Fe₄GaAl₅ (space group P4/mmm), zinc atom occupying a gallium lattice site, substituted fraction x = 1/4
functional: DFT-PBEsol
remark: doubtful
total magnetic moment per cell: 6.101 Bohr magnetons

SnZrCl₆ (space group R3̄), neutral tin antisite on the zirconium site, cell size N_atoms = 32
functional: DFT-PBEsol
calculated largest E_g near the Fermi energy: 1.549 eV
calculated energy gap between occupied and unoccupied states: 1.549 eV

Ta₂W₄Mo (space group R3̄m), neutral hydrogen in an interstitial position, relative to the pure elements, supercell of 28 atoms
functional: r2SCAN+SOC
remark: doubtful: it includes the strain energy of another functional's geometry
ΔE_f: 0.21 eV

V₆GeSb (space group Pm3̄), silicon atom occupying an antimony lattice site, substituted fraction x = 1/4
functional: r2SCAN+SOC
D(E) averaged from about 0.4 eV below to about 0.4 eV above E_F: 1.066 states/eV per atom

La₂PtAuZn₄ (space group Amm2), neutral lanthanum monovacancy (next to 3 Au and 10 Zn), relative to the pure elements, supercell of 32 atoms
functional: DFT-PBEsol
ΔE_f: 2.73 eV

Ba₂NiF₆ (space group P3̄m1)
functional: mBJ
largest single-site spin moment (m_max): 1.844 Bohr magnetons
experiment: Ba2NiF6 (tetragonal, I4/mmm): ordered moment 1.9 μB (for Ni, 4.2 K)

V₃WO₈ (space group Immm)
functional: DFT-r2SCAN
net spin moment: 0.42 μB/atom

Ca₂RhPt₃Si₄ (space group C222), arsenic atom occupying a silicon lattice site (site 3 of 3), substituted fraction x = 1/12
functional: DFT-r2SCAN
substitution energy: 0.44 eV

ScCr₂Ga₄ (space group I4/mmm)
functional: DFT-PBEsol
bulk modulus B_0: 144 GPa

Ir (space group R3̄m), (101̄1) face, 11.7 Å thick film
functional: WC
calculated E_gap: 0.00 eV
experiment: bulk Ir (phase not stated): band gap 0 eV (metallic, no gap)

R-Nb₂O₅, (010) face, 3.8 Å thick film
functional: DFT-r2SCAN
EA: 3.89 eV
experiment: Nb2O5 (phase not stated): electron affinity 4.25 eV

Zr2TiNi (space group P4mm), (110) surface, 6.5 Å film
functional: AM05
workfunction: 2.94 eV

Ag₂Cu₃ (space group P4/nmm), cadmium atom occupying a silver lattice site (13-fold site), substituted fraction x = 1/16
functional: BEEF-vdW
substitution energy: -0.19 eV

Fr2RbNbTe4 (space group I-42m), (100) surface, 18.4 Å film
functional: vdW-DF-cx
remark: doubtful: it includes the strain energy of another functional's geometry
γ_surf: 0.19 J m⁻²

Ir7Zn (space group Fm-3m), neutral Ir vacancy (next to 10 Ir and 2 Zn), 32-atom cell
functional: r2SCAN-L
D(E) averaged from about 0.4 eV below to about 0.4 eV above E_F: 0.853 states/eV per atom

Nb₈Ru (space group I4/mmm), (101) face, 9.2 Å thick film
functional: GAM
remark: doubtful: it includes the strain energy of another functional's geometry
γ_surf: 3.10 J m⁻²

MgYNi₂Ga₂ (space group P3̄m1)
functional: DFT-r2SCAN
a: 4.165 Å
c: 6.608 Å
theoretical density: 6.189 g/cm^3
average nearest-neighbor distance: 2.569 Å
smallest interatomic separation: 2.411 Å

BaCaAsF, thin film exposing the (101) face, approximately 8 Å thick, indexed in the ordered unit cell, with Zn on the outermost Ca sites
functional: DFT-PBEsol
EA: 3.14 eV

TlHfSe₂Cl (space group P2₁/m), (010) face, 11.3 Å thick film
functional: DFT-PBEsol
γ_surf: 0.35 J m⁻²

SrAs₃ (space group C2/m)
functional: WC
D(E) averaged from about 0.4 eV below to about 0.4 eV above E_F: 0.148 states/eV per atom

BaMnPF (space group P4/nmm)
functional: DFT-r2SCAN
mean atomic volume: 21.4 Å3/atom
experiment: volume 20.75 Å³/atom (293 K, diffraction)

Pb₂SeTe (space group R3m), antimony atom occupying a selenium lattice site, substituted fraction x = 1/7
functional: DFT (LDA)
remark: doubtful
total magnetic moment per cell: 0.000 Bohr magnetons
largest single-site spin moment (m_max): 0.000 Bohr magnetons

Ba₃SrPt₃ (space group R3̄), (112̄0) face, 9.3 Å thick film
functional: r2SCAN+SOC
workfunction: 2.35 eV

TiAuZnGa (space group Pmmm)
functional: DFT-r2SCAN
a: 3.888 Å
b lattice parameter: 3.918 Å
c: 4.104 Å